Simulation summary

| Formula | Space group | System | Functional | Remark | Result | expt. |
|---|---|---|---|---|---|---|
| rhombohedral Al4C3 | - | - | PBEsol | - | cell volume per atom 11 Å^3/atom | volume = 11.42 Å³/atom (diffraction) |
| Si4CGe3 | Amm2 | - | TPSS | - | density of electronic states g(E) within roughly 0.2 eV on either side of the Fermi level 0.122 states/eV per atom | - |
| VS2O6 | P21/c | - | r2SCAN | - | total magnetic moment per atom 0.1 μ_B/atom | - |
| KEuHfNbO6 | F-43m | - | r2SCAN | - | total magnetic moment per atom 0.7 μ_B/atom | - |
| Al4AsP3 | P-43m | - | PBE | - | cell volume per atom 21 Å^3/atom | - |
| Al2NP | P3m1 | - | PBE | - | elastic modulus C44 51.27 GPa | - |
| MgTiO3 | I4/mcm | - | SevenNet-0 (machine-learned potential) | without LO-TO splitting | highest-frequency Γ mode without LO–TO splitting 860 cm⁻¹ | MgTiO3 (R-3): highest zone-centre phonon = 714 cm⁻¹ (powder, 293 K, Raman spectroscopy) |
| Ta2NbMoC4 | C2/m | +1.5% equibiaxial strain in (100) | revPBE | - | computed bandgap energy 0.0 eV | - |